Simulation summary

Calculations on Sr3Ag2Mg2P4 in No. 164 with PET-OMAD-S (machine-learned potential) (remark: without LO-TO splitting) yield a maximum zone-center phonon frequency (no LO-TO splitting) of 323 1/cm.

With PET-OMAD-S (machine-learned potential), we obtain for Ga7P2As5 in R3m a bulk modulus B_0 of 67 GPa.

Calculations on Li2ScBO4 in No. 82 with SevenNet-0 (machine-learned potential) yield a bulk modulus B_0 of 92 GPa.

Calculations on RhNi2Ag3 in No. 123 with r2SCAN yield a density of electronic states g(E) within roughly 0.2 eV on either side of the Fermi level of 1.071 states/eV per atom, a spin polarization P close to the Fermi level of -67.51 % and a largest local spin magnetic moment μ_spin of 0.870 μ_B.

With PBEsol, we obtain for Mo2Cu in I4/mmm an enthalpy of formation of 0.28 eV/atom.

Calculations on Ti5Ru in No. 123 with r2SCAN yield a mean atomic volume of 16.3 Å³/atom.

With HSE06+BSE, we obtain for Mg3Ge2ZnO6 in No. 6 a refractive index n at 589 nm with electron-hole interaction of 2.326.

With r2SCAN, we obtain for ScRuRhGa in No. 216 (remark: without LO-TO splitting) a maximum zone-center phonon frequency (no LO-TO splitting) of 246 1/cm.

With HSE06, we obtain for Na2YBiTe3Se in No. 6 (+1% biaxial strain in the (010) plane) a theoretical lowest direct bandgap of 2.235 eV.

Calculations on Nb3Pd2 in No. 139 (-1.5% biaxial strain in the (001) plane) with r2SCAN yield a mean atomic volume of 16.2 Å³/atom.

With r2SCAN, we obtain for palmierite-type barium orthovanadate (-1% biaxial strain in the (0001) plane) a mean atomic volume of 15.7 Å³/atom. Experiment gives unstrained Ba3V2O8 (R-3m) a volume of 15.70 Å³/atom (diffraction).

Calculations on LaCu2InO4 in No. 164 (-1.5% biaxial strain in the (0001) plane) with r2SCAN yield a mean atomic volume of 15.7 Å³/atom.

With evGW@r²SCAN, we obtain for Ca4AsSbO in No. 107 (-0.8% biaxial strain in the (100) plane) a theoretical lowest direct bandgap of 2.839 eV.

With AK13, we obtain for MgZnSe2 in Pna21 an electron effective mass of 0.32 m₀.

With GFN1-xTB (tight binding), we obtain for ordered Al0.8Ga0.2As in No. 44 a mean atomic volume of 22.1 Å³/atom.

With LDA, we obtain for Al4PNSb2 in P-4m2 a min. optical phonon freq. at Γ (imag. as negative) of 54.36 1/cm.